Formula	Space group	System	Method	Remark	Result	measured
UCo4B4	P42/nmc	-	r2SCAN	-	magnetic moment 0.00 Bohr magnetons per atom	-
triclinic Li2MnO2	P1	-	r²SCAN+rVV10	-	density 3.31 g/cm^3; cohesive energy of the solid 4.42 eV/atom	-
CsLiHg2Br6	P32	-	r²SCAN+rVV10	-	shear modulus 4.9 GPa; E-modulus 13 GPa	-
CaMoO3	P21/c	-	r²SCAN+U	-	calculated minimum direct band gap 1.19 eV	-
cubic RbK2AlF6	Fm-3m	-	r2SCAN	-	atomic volume 16.9 A^3/atom	-
hexagonal Rb2OsNbO6	P-6m2	-	r2SCAN	-	magnetic moment 0.00 Bohr magnetons per atom	-
orthorhombic CsPbBi	Cmc21	-	r2SCAN	-	density 6.81 g/cm^3; E_compound − E_competing phases 37 meV atom⁻¹; cohesive energy of the solid 2.32 eV/atom	-
Sr3Rh(CN)3	P63/m	-	r2SCAN	-	density 3.97 g/cm^3; cohesive energy of the solid 5.54 eV/atom	-
tetragonal Li2MgSiO4	I-42m	start: r²SCAN	G0W0 from r²SCAN	-	smallest vertical quasi-particle gap at the G₀W₀ level with an r²SCAN reference 8.72 eV; difference between the direct and fundamental band gaps (G0W0 from r2SCAN) 0.41 eV	-
trigonal PoTe2	P-3m1	-	HSE06	-	calculated minimum direct band gap 0.71 eV	-
TbFe3(BO3)4	R32	-	r²SCAN+U	-	reaction energy for O2 evolution 4.59 eV per molecule; mass of O2 liberated in step 1 per unit mass of starting material 2.8 %	-
orthorhombic UCo	Pmma	-	r2SCAN	-	atomic volume 15.9 A^3/atom	UCo (I213): volume = 16.05 Å³/atom (diffraction)
orthorhombic LaCoO3	Pnma	-	r2SCAN	-	atomic volume 11.4 A^3/atom	LaCoO3 (Pm-3m): volume = 11.15 Å³/atom (diffraction)
tetragonal PbBiO2I	I4mm	-	HSE06	-	calculated minimum direct band gap 3.08 eV; density 8.45 g/cm^3; E_compound − E_competing phases 18 meV atom⁻¹	-
orthorhombic CsFeO3	Pbcm	-	r2SCAN	the magnetic order is undecided	magnetic moment 0.00 Bohr magnetons per atom	-
triclinic CdZn3BeS5	P1	-	PBE	-	heat of formation -0.82 eV/atom	-